{"formula": "CaCuGe", "sg": "P-6m2", "xc": "r²SCAN", "volume per atom [Å3/atom]": 20, "experimental value": "CaCuGe (Pna21): volume 19.46 Å³/atom (diffraction)"}
{"formula": "Na2LaBiTeS3", "sg": "Pm", "case": "uniaxial ε_[001] = +1%, ε⊥ = 0", "xc": "r²SCAN", "E(ε) − E(0) [meV per atom]": 0.610, "uniaxial tensile stress (negative in compression) [GPa]": 0.722}
{"formula": "Ag2CdGeS4", "sg": "I-42m", "case": "uniaxial ε_[100] = +2%, ε⊥ = 0", "xc": "PBEsol+D3(BJ)", "E(ε) − E(0) [meV per atom]": 2.236, "uniaxial tensile stress (negative in compression) [GPa]": 1.597}
{"formula": "SnGeSSe", "sg": "R3m", "xc": "GGA-PBEsol", "remark": "doubtful: it relaxed to a cell whose proportions differ from the given one's by over 8%", "formation energy per atom [eV atom⁻¹]": -0.3}
{"formula": "LuAsO4", "sg": "P2/c", "case": "same cell size and shape as LuVO4", "xc": "GGA-PBEsol", "mean nearest-neighbour distance [angstrom]": 1.805, "average of the 4 shortest interatomic distances from the As site [angstrom]": 1.738}
{"formula": "K2TeBr4I2", "sg": "C2/m", "xc": "PET-OMAD-S+D3(BJ) (machine-learned potential)", "bulk modulus B [GPa]": 18}
{"formula": "Ba5Mg", "sg": "P-62m", "xc": "MACE-MPA-0 (machine-learned potential)", "volume per atom [Å3/atom]": 56}
{"formula": "SnPbGe2Te6", "sg": "P312", "case": "(0001) plane strained biaxially by -1%", "xc": "mBEEF", "calculated band gap [eV]": 0.0}
{"formula": "cubic perovskite CsYbCl3", "case": "uniaxial strain ε = +2.4% along [110]", "xc": "r²SCAN", "volume per atom [Å3/atom]": 32}
{"formula": "LaPt3B", "sg": "P4mm", "xc": "r²SCAN", "unit-cell parameter a [angstrom]": 4.040, "length of lattice vector c [angstrom]": 5.140, "density ρ [g cm⁻³]": 14.55, "mean nearest-neighbour distance [angstrom]": 2.326}
{"formula": "TiRhNiCu", "sg": "Pmmm", "xc": "HSEsol", "volume per atom [Å3/atom]": 12}
{"formula": "AlB2AsPSb", "sg": "Cm", "xc": "MVS", "remark": "doubtful", "conduction-band effective mass [m_e]": 0.31}